Simulation summary

PBE+D3(BJ) run on Bi3SbTe6 (space group Pm), two-dimensional structure, 2 layers (remark: doubtful) finished: electron affinity = 4.4 eV
PBE0@PBE run on ordered Mg0.5Cd0.5I2 (space group C2/m), two-dimensional structure, 2 layers finished: electron affinity = 3.3 eV
PBE+D3 run on CsPbBr3 (space group I4/mcm), (100) surface, 16.2 Å film finished: electron affinity = 3.5 eV
AM05 run on InGaS3 (space group Cc), (010) surface, 6.7 Å film finished: electron affinity = 4.5 eV
vdW-DF-cx run on RbSn3(0001) surface (space group P63/mmc), 10.7 Å film finished: electron affinity = 3.1 eV
DFT-PBE run on ordered PbS0.5Se0.25Te0.25(100) surface (space group C2/m), 21.1 Å film finished: electron affinity = 4.4 eV
SCAN run on zinc-blende gallium arsenide(110) surface (space group F-43m), 4.0 Å film finished: electron affinity = 3.6 eV; vs experimental value: electron affinity = 4.07 eV (single crystal, (110) face, photoelectric threshold minus gap)
HSE06@PBE run on magnesium germanium nitride (MgGeN2) (space group P3m1), (11-20) surface, 8.0 Å film finished: electron affinity = 3.7 eV
DFT-r2SCAN run on Mg2SnS3(010) surface (space group Immm), 13.7 Å film finished: electron affinity = 3.1 eV
DFT-PBE run on sphalerite zinc selenide(110) surface, 16.2 Å film finished: electron affinity = 4.1 eV; vs experimental value: electron affinity = 4.12 eV ((110) face, photoemission ionisation energy minus band gap)
DFT-PBEsol run on ordered Sn0.5Ge0.5S0.5Se0.5(11-20) surface (space group R3m), 8.0 Å film finished: electron affinity = 4.0 eV
DFT-PBEsol run on wurtzite tin carbide(11-20) surface (space group P63mc), 5.3 Å film, hydrogen-capped finished: electron affinity = 2.0 eV
DFT-PBEsol run on In2AlAs3(11-20) surface (space group P3m1), 4.2 Å film finished: electron affinity = 3.7 eV
DFT-PBE run on Sb2S3, sheet, under -0.5% of biaxial strain in its plane finished: electron affinity = 4.9 eV
PBE+D3 run on BiSb3Te6, neutral vacancy on the Te sublattice (site 6 of 6) in a sheet, 20-atom cell (remark: doubtful) finished: electron affinity = 4.3 eV
HSE06+D3(BJ) run on TlAlPAs(010) surface (space group Pm), 6.2 Å film finished: electron affinity = 4.3 eV
r2SCAN+D3(BJ) run on BaCdPF (space group P4/nmm), (100) surface, 13.1 Å film finished: electron affinity = 2.3 eV
r2SCAN+rVV10 run on WSSe (space group Imm2), two-dimensional structure, 1 layer finished: electron affinity = 3.7 eV
PBE+D3(BJ) run on MgZn2S2Se (space group I-4m2), (100) surface, 6.0 Å film finished: electron affinity = 3.6 eV
AM05 run on CuPt-ordered In0.5Al0.5P(11-20) surface (space group R3m), 6.0 Å film finished: electron affinity = 4.7 eV
HSE06@PBE run on niobium oxide diiodide (NbOI2) (space group C2), two-dimensional structure, 1 layer finished: electron affinity = 3.9 eV
DFT-PBE run on B1 calcium oxide(110) surface, 3.4 Å film finished: electron affinity = 1.5 eV; vs experimental value: CaO (Fm-3m): electron affinity = 0.8 eV (approximate)
PBE+D3 run on Al2BP3(100) surface (space group I-4m2), 3.6 Å film finished: electron affinity = 4.1 eV
DFT-PBE run on Sn2GeSeTe2(11-20) surface (space group P3m1), 8.7 Å film finished: electron affinity = 4.0 eV